Calculations on HgCd2MgS4 [P3m1] with revPBE yield a mean electron mass of 0.13 electron masses. Calculations on AlPt3Na [P6/mmm] (-1% uniaxial strain parallel to [0001]) with PET-OMAD-S (machine-learned potential) yield an energy relative to the unstrained cell of 1.271 meV/atom and a uniaxial stress, positive in tension of -2.385 GPa. In experiments on Na3Sb (P63/mmc), the band gap is 1.1 eV (hexagonal, n-type photocathode). Calculations on hexagonal sodium antimonide with HSE06@PBE yield a calculated band gap of 1.01 eV. Calculations on AlInCo4Fe2 [R-3m] ((0001) in-plane biaxial strain of +3.6%) with PBEsol yield a lattice constant a of 4.205 Å, a lattice constant c of 19.66 Å, a density of 8.095 g/cm³, a mean distance to the nearest neighbour of 2.384 Å, a shortest distance from Co to its first shell of neighbours of 2.343 Å and a longest distance from Co to its first shell of neighbours of 3.013 Å. Calculations on PbYPS [P4/mmm] ((001) in-plane biaxial strain of +1.2%) with rVV10 yield a density of states within about 0.2 eV of the Fermi level of 0.067 states/eV per atom. With WC, we obtain for In2Ag2AuNi [P3m1] an energy of formation of -0.02 eV per atom. With PBEsol, we obtain for GaInBi2O6 [P-6m2] (at a pressure of 6 GPa) a lattice constant a of 3.627 Å, a lattice constant c of 12.13 Å, a density of 8.390 g/cm³, a mean distance to the nearest neighbour of 2.067 Å, a shortest distance from O to its first shell of neighbours of 1.839 Å and a longest distance from O to its first shell of neighbours of 2.356 Å. With PBE, we obtain for Ni4SiGe3 [Pm] a density of states within about 0.2 eV of the Fermi level of 0.267 states/eV per atom. With HSE06, we obtain for a two-dimensional (2D) nanosheet of zinc tungstate (ZnWO4) (biaxial strain ε∥ = +2%) an electron affinity of 3.84 eV. Calculations on Sn3Ge3Si4 [Imm2] ((001) in-plane biaxial strain of -0.75%) with MACE-MPA-0 (machine-learned potential) yield an energy relative to the unstrained cell of 0.653 meV/atom and a mean in-plane stress, positive in tension of -0.559 GPa. Experimentally, NiSi (Pnma) at ambient pressure has a volume of 12.10 Å³/atom (diffraction). With PET-MAD-S 1.6 (machine-learned potential), we obtain for MnP-type nickel monosilicide [Pnma] (at a pressure of 5 GPa) a volume of 11.6 Å³ per atom. With PBE+D3(BJ), we obtain for SbVF8 [C2/m] a largest spin moment on one atom of 0.989 μB. Calculations on Al6Au5Pd [C2/m] with MACE-MPA-0 (machine-learned potential) yield a lowest optical phonon at the zone centre (negative if imaginary) of -78.42 cm⁻¹. Calculations on GaInY2O6 [P-6m2] with PBEsol yield an energy of formation of -2.70 eV per atom. Calculations on ZnCd2Te3 [I-4m2] ((001) in-plane biaxial strain of -1%) with PBE yield a calculated smallest direct gap of 0.699 eV. Calculations on Co3SeSi2S [R3m] with PBE yield a volume of 13.3 Å³ per atom. Calculations on Ni4MnCo2Fe [P-4m2] with PET-OMat-S (machine-learned potential) yield an energy of formation of -0.06 eV per atom. Calculations on manganese(II) telluride (MnTe) [P63/mmc] ([0001]–[1-100] shear strain: +0.75%) with PBEsol (remark: doubtful) yield a longest distance from Mn to its first shell of neighbours of 3.120 Å. With PW91, we obtain for In3P2As [Imm2] an energy of formation of -0.25 eV per atom. With PBE, we obtain for AlScYN3 [Imm2] (at a pressure of 12 GPa) a hole mass (harmonic mean over directions) of 0.389 m_e. Calculations on a two-dimensional (2D) nanosheet of MoWO6 (+1.5% uniaxial strain along the shortest lattice vector, other dimensions fixed) with rev-vdW-DF2 yield a mean electron mass of 0.48 electron masses. Calculations on NiPtCo3Si5 [P4mm] with PET-OMat-S (machine-learned potential) yield an energy of formation of -0.33 eV per atom. Experimentally, La2CuO4 (Cmce) has a volume of 13.63 Å³/atom (diffraction). Calculations on T′-lanthanum cuprate with PBEsol yield a volume of 14.0 Å³ per atom. With LDA, we obtain for TiReSe4 [P-6m2] (at 2 GPa) a net moment of 0.00 μB per atom. Calculations on CoIrSi4 [R-3m] with PET-OMat-S (machine-learned potential) yield an energy of formation of -0.45 eV per atom. Experimentally, unstrained Mo0.5W0.5S2 (alloy, P63/mmc) has a smallest direct gap of 1.86 eV (300 K, A exciton transition energy, exciton binding not added). Calculations on MoWS4 [R3m] ((0001) in-plane biaxial strain of +1.2%) with GFN1-xTB (tight binding) yield a calculated smallest direct gap of 1.059 eV. Calculations on Zn4Cd3CuO8 [Cm] with HSE06 yield a largest spin moment on one atom of 0.759 μB. With TPSS, we obtain for Hf6CN5 [C2/m] (remark: doubtful: it includes the strain energy of another functional's geometry) an energy of formation of -1.76 eV per atom. Calculations on Zn6Se5Te [R3] with LDA yield a mean electron mass of 0.09 electron masses. Calculations on Al3GaInP5 [Imm2] ((010) in-plane biaxial strain of -2.4%) with GFN1-xTB (tight binding) yield an energy relative to the unstrained cell of 11.19 meV/atom and a mean in-plane stress, positive in tension of -3.367 GPa. With r2SCAN, we obtain for SnTiCd2O6 [R3] (+2% (0001) biaxial strain, out-of-plane dimension fixed) (remark: doubtful) a hole mass (harmonic mean over directions) of 1.536 m_e. Calculations on YAlN2 [P3m1] (-2.4% biaxial strain in the (0001) plane) with PET-OMAD-S (machine-learned potential) yield a volume of 13.7 Å³ per atom.